Computed values

Compound  Space group  System  Theory  Remark  Result  experimental value
perovskite KZnF$_3$  -  -  GGA-PBEsol  without LO-TO splitting  top optical phonon 422 cm-1  highest zone-centre phonon = 408 cm⁻¹ (at room temperature, by infrared reflectivity, on a single crystal)
hcp Re  P63/mmc  -2.4% biaxial strain in the (0001) plane  r²SCAN  -  lowest optical phonon at the zone centre (negative if imaginary) 87.66 cm⁻¹  -
NiCuAl$_2$  No. 123  -  GGA-PBE  -  volume 13 Å³/atom  -
CaMgS$_2$  No. 123  -  PET-OMAD-S (machine-learned potential)  -  volume 20 Å³/atom  -
MAX-phase Ti$_2$GaC  -  -  r²SCAN  -  resistivity from phonons at 300 K (in the basal plane) 10.57 μΩ cm; resistivity from phonons at 300 K (along c) 47.64 μΩ cm; electron-phonon coupling constant λ 0.184; electrons' mean free path at 300 K 12.07 nm  -
rock-salt LiCl  No. 225  +2.4% (001) biaxial strain  GGA-PBE  doubtful  hole mass (harmonic mean over directions) 1.194 m_e  -
Heusler ZrCu$_2$In  -  -  GGA-PBEsol  -  density of states within about 0.2 eV of the Fermi level 0.331 states/eV per atom; mean Fermi velocity 6.884 10⁵ m/s; shear modulus (Hill average) 55.75 GPa; Young's modulus (Hill average) 146.7 GPa; elastic constant C11 177.0 GPa; elastic constant C12 110.5 GPa  -
B2 CoAl  Pm-3m  -  GGA-PBEsol  -  volume 11 Å³/atom  -
rock-salt MgS  Fm-3m  at 10 GPa  HSE06@PBE  -  theoretical band gap 4.1 eV  -
alpha-Ta$_2$C  No. 164  -2.4% (0001) biaxial strain  r²SCAN  -  lowest optical phonon at the zone centre (negative if imaginary) 126.5 cm⁻¹; resistivity from phonons at 300 K (in the basal plane) 14.16 μΩ cm; resistivity from phonons at 300 K (along c) 12.80 μΩ cm; electron-phonon coupling constant λ 0.197; electrons' mean free path at 300 K 18.03 nm  unstrained Ta2C (P-3m1): resistivity = 49 μΩ cm (293 K)
MgLi$_2$O$_2$  No. 164  -  PBE+D4  -  mean electron mass 0.52 m_e  -
β-brass (CuZn)  No. 221  -  optB88-vdW  -  volume 13 Å³/atom  volume = 12.77 Å³/atom (diffraction)
WC-type MoP  -  at 4 GPa  r²SCAN  -  volume 14 Å³/atom  MoP (P-6m2) at ambient pressure: volume = 14.35 Å³/atom (diffraction)
fluorite-type PtGa$_2$  -  sheared by +3.38% between the [110] and [001] axes  GGA-PBEsol  without LO-TO splitting  top optical phonon 171 cm-1  -
zinc-blende BP  -  -  GGA-PBE  -  volume 12 Å³/atom  volume = 11.68 Å³/atom (diffraction)
LaRh$_2$B$_2$C  No. 139  -  r²SCAN  -  density 8.071 g/cm³; mean distance to the nearest neighbour 1.949 Å; lattice constant a 3.884 Å; lattice constant c 10.32 Å; mean distance from the Rh site to its 4 nearest neighbours 2.221 Å  a = 3.896, c = 10.247 Å (polycrystal, powder X-ray diffraction)
B2 HfRu  No. 221  -  PET-OMAD-S (machine-learned potential)  -  longitudinal speed of sound in a polycrystal 4.823 km/s; transverse speed of sound in a polycrystal 2.643 km/s; elastic Debye temperature 344.6 K  -
GeSiC$_2$  No. 187  -  r2SCAN+D3(BJ)  -  volume 15 Å³/atom  -
Sc$_3$GaN$_4$  No. 8  -  GGA-PBEsol  -  mean distance from Ga to its 4 nearest neighbours 2.049 Å; mean distance from Sc to its 4 nearest neighbours 2.126 Å  -
TaWC  No. 156  -  GGA-PBEsol  -  phonon-limited resistivity at 300 K 11 μΩ cm  -
LaLu$_3$S$_4$  No. 221  -  GGA-PBEsol  -  bulk modulus 105 GPa  -
WTa$_2$Pt  No. 123  -  GGA-PBEsol  -  energy of formation -0.3 eV/atom  -
zinc-blende ZnS  No. 216  -  WC  -  volume 19 Å³/atom  volume = 19.09 Å³/atom (diffraction)
ScYAlN$_3$  No. 156  -  GGA-PBEsol  without LO-TO splitting  top optical phonon 662 cm-1  -